Computed values

Calculations on N6 Ta5 W3 (C2/m) with hybrid DFT (HSE06) yield a cell volume per atom of 11 A^3/atom.
Calculations on Ba2 Cd1 Sr1 Te4 (P2/m) with PET-OMat-S (machine-learned potential) yield a lowest q = 0 optical phonon frequency ν_opt (minus sign if imaginary) of -31.06 cm⁻¹.
Calculations on IrCo7 (Fm-3m) with SevenNet-0 (machine-learned potential) yield a G_VRH of 48.14 GPa, a Hill-averaged Young's modulus of 131.7 GPa, an elastic stiffness c11 of 197.9 GPa, an elastic stiffness c12 of 149.4 GPa, an elastic stiffness c44 of 75.98 GPa and a Poisson's ratio (Voigt–Reuss–Hill average) of 0.367.
Calculations on Ge1 O4 Si1 (I4̄) with GLLB-SC yield a CBM effective mass of 0.62 mₑ.
With rev-vdW-DF2, we obtain for Se3 Te2 (Cc) (biaxially strained by +3.6% in the (001) plane) a unit cell dimension a of 9.061 Å, a b lattice parameter of 14.20 Å, a unit-cell parameter c of 6.611 Å, a ρ of 4.453 g cm⁻³, a mean distance to the closest neighbouring atom of 2.515 Å and a shortest Se nearest-neighbour distance of 2.445 Å.
Calculations on Ag3 Ba2 S2 Se2 (I4/mmm) with vdW-DF-cx yield a D(E) averaged from about 0.2 eV below to about 0.2 eV above EF of 0.225 states/eV per atom.
Calculations on Au1 La1 Se2 (Pnnm) with hybrid DFT (HSE06) yield an E_form of -1.5 eV atom⁻¹.
With DFT (r2SCAN), we obtain for Ag1 Ba1 Ga3 (I4mm) a unit cell dimension a of 4.538 Å, a unit-cell parameter c of 11.17 Å, a ρ of 6.560 g cm⁻³, a mean distance to the closest neighbouring atom of 2.838 Å, a shortest Ga nearest-neighbour distance of 2.676 Å and a maximum first-shell Ga–neighbour separation r_max of 2.713 Å.
Calculations on Al2 Ga1 S3 (C2/m) with DFT (LDA) yield a calculated band gap of 1.7 eV.
With HSE03, we obtain for Mo2 Nb2 Ta1 W6 (Cm) a D(E) averaged from about 0.4 eV below to about 0.4 eV above EF of 0.383 states/eV per atom.
With DFT (r2SCAN), we obtain for Ag1 Cu1 Ge1 Hg1 Te4 (I4̄) (uniaxial strain ε = +0.8% along [110]) a unit-cell parameter c of 12.09 Å, a ρ of 6.510 g cm⁻³, a mean distance to the closest neighbouring atom of 2.636 Å, a shortest Cu nearest-neighbour distance of 2.561 Å, a maximum first-shell Cu–neighbour separation r_max of 2.562 Å and a strain averaged over the two transverse directions of -0.283 %.
With DFT (r2SCAN), we obtain for Al1 Cr2 O6 Sb1 (R3) a G_VRH of 84.10 GPa, a Hill-averaged Young's modulus of 221.3 GPa, an elastic stiffness c11 of 334.8 GPa, an elastic stiffness c12 of 167.7 GPa, an elastic stiffness c13 of 143.6 GPa and an elastic stiffness c33 of 249.0 GPa.
With DFT (r2SCAN), we obtain for Na2UBr6 (Fm-3m) a cell volume per atom of 35 A^3/atom. In experiments on Na2UBr6 (P-3m1), the volume is 33.07 Å³/atom (diffraction).
With HSE06+D3(BJ), we obtain for Hf2ZrNbS8 (P3m1) (-1.6% uniaxial strain along [1-100]) a calculated band gap of 0.0 eV.
With MACE-MPA-0 (machine-learned potential), we obtain for Ag1 Cu1 Fe1 Pt1 (I4̄m2) a G_VRH of 57.67 GPa, a Hill-averaged Young's modulus of 154.3 GPa, an elastic stiffness c11 of 216.3 GPa, an elastic stiffness c12 of 112.6 GPa, an elastic stiffness c13 of 143.8 GPa and an elastic stiffness c33 of 195.1 GPa.
Calculations on O4 Ti1 V1 (Pmc2₁) (biaxially strained by -0.75% in the (001) plane) with MS2 yield a maximum site-projected spin moment of 1.017 μB.